| Compound | Symmetry | Case | Functional | Average volume per atom [Å3/atom] | expt. |
|---|---|---|---|---|---|
| Y₃InN₄ | C2/m | ordered, space group C2/m, 46% unlike pairs | r2SCAN meta-GGA | 14.2 | - |
| SrAgAs | P63/mmc | -2.4% uniaxial strain along [1-100] | MACE-MPA-0 (machine-learned potential) | 25.3 | unstrained SrAgAs (P63/mmc): volume = 24.55 Å³/atom (diffraction) |
| Ta | Im-3m | +0.8% uniaxial strain along [110] | DFT (PBE) | 18.3 | unstrained Ta (Im-3m): volume = 18.01 Å³/atom (diffraction) |
| InAlO₃ | R3c | - | PET-OMAD-S (machine-learned potential) | 10.2 | - |
| Fe₇Pt₈Ni | Cmmm | under 8 GPa | EAM (force field) | 12.4 | - |
| ZnGe₄S₅ | I4/mmm | - | DFT (PBEsol) | 18.5 | - |
| Ge₂InGaTe₅ | P3m1 | - | rev-vdW-DF2 | 28.4 | - |
| LaY2LuO6 | Cm | - | DFT (PBE) | 14.5 | - |